Q: What does rigid-ion Morse (force field) give for Li₈ZrO₆ (No. 148)?
A: The mean atomic volume is 9.1 Å³/atom.

Task: estimate the rev-vdW-DF2 result for SnSSe (No. 187).
Answer: mean atomic volume 24.3 Å³/atom

Q: What does GGA-PBEsol give for Hg₆S₃Se₂Te (No. 8)?
A: The mean atomic volume is 28.0 Å³/atom.

Task: estimate the PET-OMAD-S+D3(BJ) (machine-learned potential) result for ordered In₀.₂₅Ga₀.₂₅Al₀.₅N (No. 187) (pressure: 8 GPa).
Answer: mean atomic volume 10.9 Å³/atom

Task: estimate the PET-OMAD-S (machine-learned potential) result for quartz (silicon(IV) oxide) (No. 154) (ε_[1-100] = +1.5%, uniaxial).
Answer: mean atomic volume 13.0 Å³/atom
Experiment gives unstrained SiO2 (P3221) a volume of 12.58 Å³/atom (298 K, diffraction).

Q: What does PET-OMAD-S (machine-learned potential) give for willemite-II Si3N4 (I-43d) (+2% uniaxial strain along [111])?
A: The mean atomic volume is 9.7 Å³/atom.
As measured, unstrained Si3N4 (P63/m) has a volume of 10.39 Å³/atom (200 K, diffraction).

Q: What does PET-MAD-S 1.6 (machine-learned potential) give for Nb₅C₂N₃ (No. 166)?
A: The mean atomic volume is 11.2 Å³/atom.

Task: estimate the DFT-LDA result for ordered W₀.₅Mo₀.₅STe (No. 187).
Answer: mean atomic volume 20.1 Å³/atom

Q: What does GGA-PBE give for rutile hafnium dioxide?
A: The mean atomic volume is 12.8 Å³/atom.
When HfO2 (P21/c) is measured, the volume is 11.53 Å³/atom (diffraction).

Task: estimate the SevenNet-l3i5 (machine-learned potential) result for ScInAlN3 (Imm2).
Answer: mean atomic volume 11.1 Å³/atom

Task: estimate the GGA-PBE result for SmDyCrSi₂ (No. 12).
Answer: mean atomic volume 20.7 Å³/atom

Task: estimate the PET-OMat-S (machine-learned potential) result for Co₃Pd₄Ni₃ (No. 8) (ε_[100] = -2.4%, uniaxial).
Answer: mean atomic volume 12.7 Å³/atom

Q: What does r²SCAN give for HfTiSi2O8 (P2)?
A: The mean atomic volume is 10.5 Å³/atom.

Q: What does GFN1-xTB (tight binding) give for B₃NPAs (No. 8) (pressure: 5 GPa)?
A: The mean atomic volume is 10.1 Å³/atom.

Q: What does GGA-PBE give for Ag₅PS₄Cl₂ (No. 38) (+1.6% isotropic strain within the (010) plane)?
A: The mean atomic volume is 22.5 Å³/atom.
As measured, unstrained Ag5PS4Cl2 (Amm2) has a volume of 21.53 Å³/atom (diffraction).

Task: estimate the GGA-PBE result for HgZnTe2 (R3m) (+1.2% biaxial strain in the (0001) plane).
Answer: mean atomic volume 34.1 Å³/atom

Q: What does GGA-PBEsol give for ordered Ba₀.₅Sr₀.₅TiO₃ (No. 8) (-1.6% isotropic strain within the (010) plane)?
A: The mean atomic volume is 12.0 Å³/atom.

Q: What does PET-OMAD-S+D3(BJ) (machine-learned potential) give for LiScS₂ (No. 166)?
A: The mean atomic volume is 16.4 Å³/atom.

Task: estimate the r²SCAN result for ordered Hf₀.₂₅Zr₀.₇₅O₂ (No. 12) (pressure: 8 GPa).
Answer: mean atomic volume 10.6 Å³/atom

Q: What does DFT-LDA give for TiMoSTe3 (P3m1) (-2.25% uniaxial strain along [0001])?
A: The mean atomic volume is 23.0 Å³/atom.

Q: What does DFT-LDA give for NbP (niobium monophosphide) (No. 109)?
A: The mean atomic volume is 15.4 Å³/atom.

Q: What does SevenNet-l3i5 (machine-learned potential) give for L1₀-ordered AuAg (+0.5% isotropic strain within the (100) plane)?
A: The mean atomic volume is 18.1 Å³/atom.

Task: estimate the GGA-PBEsol result for NbTiSi₄ (No. 38).
Answer: mean atomic volume 14.3 Å³/atom

Task: estimate the SevenNet-0 (machine-learned potential) result for ordered Sn₀.₅Si₀.₅O₂ (No. 5) (-1.5% isotropic strain within the (100) plane).
Answer: mean atomic volume 18.0 Å³/atom

Task: estimate the r2SCAN+rVV10 result for rhombohedral graphite (C) (R-3m).
Answer: mean atomic volume 8.7 Å³/atom
In the lab, it shows a volume of 8.74 Å³/atom (diffraction).

Task: estimate the PET-OMat-S (machine-learned potential) result for Pt₂GeNi (No. 31).
Answer: mean atomic volume 15.2 Å³/atom

Task: estimate the PET-OMAD-S (machine-learned potential) result for Al₈C₃Sn₃ (No. 12) (pressure: 7.5 GPa).
Answer: mean atomic volume 16.0 Å³/atom

Task: estimate the PET-MAD-S 1.6 (machine-learned potential) result for Ta₂O₅ (tantalum(V) oxide) (No. 65).
Answer: mean atomic volume 13.8 Å³/atom
Measurements on Ta2O5 (Pmmm) find a volume of 12.73 Å³/atom (diffraction).

Task: estimate the rigid-ion Morse (force field) result for GeO2 (Pa-3) (at 3 GPa).
Answer: mean atomic volume 8.8 Å³/atom
Experiment gives GeO2 (P42/mnm) at ambient pressure a volume of 9.26 Å³/atom (diffraction).

Q: What does optB88-vdW give for Nb₂CN (No. 123)?
A: The mean atomic volume is 11.2 Å³/atom.

Task: estimate the r²SCAN result for Ru5Pt3 (P-6m2) (-2% biaxial strain in the (0001) plane).
Answer: mean atomic volume 13.9 Å³/atom

Q: What does MACE-MPA-0 (machine-learned potential) give for La2Ag3Cu3Al4 (Amm2)?
A: The mean atomic volume is 19.0 Å³/atom.